Computed values

Q: What does GGA-PBEsol give for a neutral Si vacancy in trigonal PbSiGe2 (P3m1) (simulation box of 36 atoms)?
A: The mean density of states in a window of roughly ±0.4 eV centred on EF is 0.219 states/eV per atom.

Q: What does GGA-PBEsol give for the rhombohedral ordered In0.2Ga0.6Al0.2P (11-20) surface (R3m) (film 3.9 angstroms in thickness)?
A: The theoretical Eg^dir is 1.974 eV.

Task: estimate the HSE06@PBE result for a neutral O vacancy (site 4 of 6) in Mg2CdZn3O6 (P3m1) (36-atom cell).
Answer: theoretical largest Eg near the Fermi energy 1.470 eV and theoretical occupied-unoccupied gap 1.470 eV

Q: What does r²SCAN give for a Sn substitutional on P in orthorhombic Li2PNO2 (Cmc2_1) (1 out of 6)?
A: The total spin moment ms of the cell is 1 μB and the largest on-site spin moment is 0.468 μB.

Task: estimate the WC result for the monoclinic ordered Ge0.75Sn0.25 (110) surface (C2/m) (H-capped slab of thickness 4.0 Å).
Answer: valence band maximum below the vacuum level 5.35 eV

Task: estimate the r²SCAN result for an In substitutional on Al in trigonal HfTaAlC (P-3m1) (1 out of 8).
Answer: mean density of states in a window of roughly ±0.4 eV centred on EF 0.309 states/eV per atom

Q: What does HSE06@PBE give for a neutral O vacancy in cubic spinel zinc gallate (simulation box of 28 atoms)?
A: The theoretical largest Eg near the Fermi energy is 1.867 eV and the theoretical occupied-unoccupied gap is 1.867 eV.

Q: What does HSE give for the t-tellurium (10-11) surface (film 8.4 angstroms in thickness) (remark: doubtful: the step to a band edge, which was taken from another method's bands, may not hold here)?
A: The theoretical bandgap is 0.00 eV.
In the lab, bulk Te (P3121) shows a band gap of 0.32 eV (298 K).

Q: What does HSE06@PBE give for an isolated sheet of trigonal ordered GaTe0.5Se0.5 (P-3m1) (1-layer) (remark: doubtful)?
A: The electron affinity is 3.86 eV.

Q: What does PBE0@PBE give for the (10-10) facet of greenockite (cadmium(II) sulfide) (film 14.3 angstroms in thickness)?
A: The theoretical bandgap is 3.00 eV.
In experiments on bulk CdS (P63mc), the band gap is 2.45 eV (298 K).

Task: estimate the GGA-PBEsol result for a Ti substitutional on Nb in tetragonal niobium(IV) carbide (I4/mmm) ((001)-oriented, in-plane biaxial strain of -0.8%, 1 of 16 sites doped).
Answer: mean density of states in a window of roughly ±0.4 eV centred on EF 0.353 states/eV per atom

Q: What does rev-vdW-DF2 give for β-antimony(III,V) oxide?
A: The theoretical bandgap is 2.32 eV.
Experiment gives SbO2 (Pna21) a band gap of 3.26 eV (powder, UV-vis absorption at room temperature).